First-principles data

Li2IrGa in F-43m, (111) surface
functional: DFT-PBE
surface energy γ: 0.90 J/m2

cubic ThO$_{2}$
functional: r²SCAN+rVV10
mean atomic volume: 14.5 Å^3/atom
measured: volume 14.57 Å³/atom (diffraction)

MgCu2 in Fd-3m
functional: DFT-PBE
formation enthalpy: -0.15 eV atom⁻¹
measured: formation enthalpy -34.79 kJ/mol (powder, solution calorimetry in liquid aluminium)

WS$_{2}$-based alloy (MoS$_{2}$ fraction: 25%, dopant: P, doping level: 10^17.5/cm³, growth temp.: 1025 °C, anion share: 0.5)
functional: VASP (PBEsol)
log10 of the hole concentration in cm⁻³: 17.19
thermal ionisation energy of the acceptor: 0.107 eV
dopant chemical potential relative to saturation: -0.476 eV

low quartz (SiO$_{2}$) incorporating an additional 2 B and 3 O (defect charge −2, geometry 416804)
functional: DFT-r2SCAN
energy relative to the starting structure: -2.49 eV

monoclinic BaSnI$_{4}$ in #12
functional: HSE06+D3
formation enthalpy: -1.24 eV atom⁻¹

CoAl12 in I4/mmm, (001) surface, another cut
functional: DFT-r2SCAN
surface energy γ: 1.13 J/m2

ZnSe, doped with 10^17.95 cm⁻³ Li, grown at 1000 °C with anion share 1
functional: VASP (PBEsol)
log10 of the hole concentration in cm⁻³: 18.30
log10 of the solubility limit in cm⁻³: 20.85
dopant chemical potential relative to saturation: -1.02 eV

trigonal PbS$_{2}$O$_{6}$F$_{2}$ in #147
functional: DFT-HSE06
theoretical band gap: 5.64 eV

Si: the Si(001) surface with 3 O and 3 H added, structure 402d44
functional: our DFT code (PBEsol)
energy relative to the starting structure: -0.30 eV

MgIrP in Pnma
functional: DFT-r2SCAN
formation enthalpy: -0.69 eV atom⁻¹

Li3TcO5 in P-1, (001) surface
functional: r²SCAN+rVV10
ionization energy (IE) calculated with a semilocal XC functional: 6.76 eV
E$_{vac}$ − E$_{CBM}$ (semilocal DFT): 4.91 eV

hexagonal Pt$_{2}$B in #194
functional: DFT-r2SCAN
calculated density: 17.36 g/cm³
decomposition energy ΔE$_{d}$ (compound minus competing phases): 91 meV/atom
cohesive energy: 6.04 eV atom⁻¹
DOS at E$_{F}$: 0.60 per eV per atom

rhombohedral Li$_{2}$Cu$_{3}$Ge in #166
functional: DFT-r2SCAN
calculated density: 5.57 g/cm³
decomposition energy ΔE$_{d}$ (compound minus competing phases): 48 meV/atom
cohesive energy: 3.29 eV atom⁻¹
DOS at E$_{F}$: 0.35 per eV per atom

GaN: GaN with 1 C and 3 F added, in charge state −1, structure 139cd3
functional: our DFT code (PBEsol)
energy relative to the starting structure: -2.59 eV

hexagonal LiOs in #187
functional: DFT-PBE
theoretical band gap: 0.00 eV